DFT results

tetragonal BaCaCr2O6 (P4/mmm), -3% (001) biaxial strain, out-of-plane dimension fixed / DFT (PBE) (remark: not the ground state) / theoretical band gap: 0.00 eV
rhombohedral AlGa3O6 (R3), (0001) biaxial strain, ε = -1% / DFT (PBE) / volume: 9.6 Å³ per atom
cubic Co3Mn (Pm-3m), (001) biaxial strain, ε = +0.5% / DFT (PBE) (remark: doubtful) / density of states within about 0.2 eV of the Fermi level: 2.066 states/eV per atom / mean Fermi velocity: 2.056 10⁵ m/s / energy relative to the unstrained cell: 0.719 meV/atom / mean in-plane stress, positive in tension: 2.052 GPa
hexagonal As4IKO6 (P6/mmm), (0001) biaxial strain, ε = +0.5% / SCAN / theoretical smallest direct gap: 3.133 eV
CdS (P63mc), on the lattice of CdSe / MACE-MPA-0 (machine-learned potential) (remark: without LO-TO splitting) / highest zone-center phonon frequency: 227 cm⁻¹ [expt.: CdS (F-43m): highest zone-centre phonon 246 cm⁻¹ (film, 4.1 nm, 100 K, in situ resonant Raman)]
cubic AlN2Sc (Fd-3m) / MACE-MPA-0 (machine-learned potential) / volume: 10.0 Å³ per atom
tetragonal CrNW (P4/nmm), -1% axial strain in the [110] direction / PET-OMat-S (machine-learned potential) / volume: 10.7 Å³ per atom
cubic Cl6Cs2RbY (Fm-3m) / HSE06@PBE / theoretical smallest direct gap: 6.234 eV
rhombohedral Al2BaO6Zr (R32), pressure: 8 GPa / SevenNet-l3i5 (machine-learned potential) / volume: 10.6 Å³ per atom
WCoCuAl (Pmm2) / optB86b-vdW / formation energy: 0.03 eV per atom
trigonal CrMoN5Nb3 (P3m1), pressure: 3 GPa / DFT (PBEsol) / density of states within about 0.2 eV of the Fermi level: 0.440 states/eV per atom
rhombohedral Co3GePtSi3 (R3) / PET-OMat-S (machine-learned potential) / formation energy: -0.43 eV per atom
cinnabar (HgS), (10-10) biaxial strain, ε = -0.75% / PBEsol+D3(BJ) / volume: 19.9 Å³ per atom [expt.: unstrained HgS (P3221): volume 23.55 Å³/atom (diffraction)]
rhombohedral Ge9Si (R3m), (10-10) biaxial strain, ε = +1.5% / PET-MAD-S 1.6 (machine-learned potential) / energy relative to the unstrained cell: 4.215 meV/atom / mean in-plane stress, positive in tension: 1.913 GPa
rock salt BrK (Fm-3m) / DFT (PBEsol) / mean electronic relative permittivity: 2.629 / long-wavelength refractive index (mean over directions): 1.621 / birefringence (extraordinary less ordinary index): 0.000 [expt.: electronic permittivity 2.33 (NaCl type), refractive index 1.5 (infrared window material)]
GaAl3S6 (R3), -0.8% biaxial strain in the (0001) plane / DFT (PBE) / lowest optical phonon at the zone centre (negative if imaginary): 107.5 cm⁻¹ / mean electronic relative permittivity: 7.995 / long-wavelength refractive index (mean over directions): 2.827 / birefringence (extraordinary less ordinary index): 0.047
CdSiMoO6 (P312), +3.6% uniaxial strain along [1-100], other dimensions held / PET-OMat-S+D3(BJ) (machine-learned potential) / energy relative to the unstrained cell: 12.74 meV/atom / uniaxial stress, positive in tension: 9.633 GPa
orthorhombic O4SiSn (Cmmm), (010) biaxial strain, ε = +0.5% / DFT (PBEsol) / longest distance from O to its first shell of neighbours: 2.275 Å / strain normal to the (010) plane: -0.113 %
rhombohedral AlGaP2 (R3m), (0001) biaxial strain, ε = -1.5% / DFT (PBE) (remark: doubtful) / static dielectric constant: 13.0
cubic Au3Cd (Pm-3m), pressure: 3 GPa / DFT (PBE) / lowest optical phonon at the zone centre (negative if imaginary): 71.03 cm⁻¹
monoclinic IrSi4Ti3 (Pm) / r2SCAN+rVV10 (remark: doubtful: it includes the strain energy of another functional's geometry) / formation energy: -0.67 eV per atom
Li2PbSi (P63/mmc) / DFT (PBEsol) (remark: doubtful) / density of states within about 0.2 eV of the Fermi level: 0.358 states/eV per atom
brucite H2MgO2, shear strain of +6.75% between the [0001] and [1-100] directions / PBE+D3(BJ) / lowest optical phonon at the zone centre (negative if imaginary): 277.6 cm⁻¹
Cd2HgSe3 (P3m1) / PET-MAD-S 1.6 (machine-learned potential) / bulk modulus: 48 GPa